Computed values

formula  symmetry  case  theory  result  lab value
rubidium hydroxide (RbOH)  #63  +1.5% shear, axes [010] and [001]  DFT (LDA)  directionally averaged hole effective mass (harmonic mean) 1.587 m_0; energy relative to the unstrained structure 0.000 meV/atom; shear stress σ<sub>s</sub> 0.002 GPa  -
α-PbO2-type tin(IV) oxide  #60  under 6 GPa pressure  DFT-r2SCAN  volume 11.5 Å^3/atom  SnO2 (P42/mnm) at ambient pressure: volume 11.91 Å³/atom (diffraction)